{"formula": "C₆H₃F₃", "sg": "C2/c", "case": "under an applied pressure of 1.5 GPa", "xc": "HSE06+D3(BJ)", "remark": "without LO-TO splitting", "highest-frequency Γ mode without LO–TO splitting [1/cm]": 3281}
{"formula": "beta-InSe", "sg": "P6₃/mmc", "case": "+2% axial strain in the [0001] direction", "xc": "PET-MAD-S 1.6+D3(BJ) (machine-learned potential)", "remark": "without LO-TO splitting", "highest-frequency Γ mode without LO–TO splitting [1/cm]": 232, "experiment": "unstrained InSe (P63/mmc): highest zone-centre phonon = 226.7 cm⁻¹ (single crystal, Raman)"}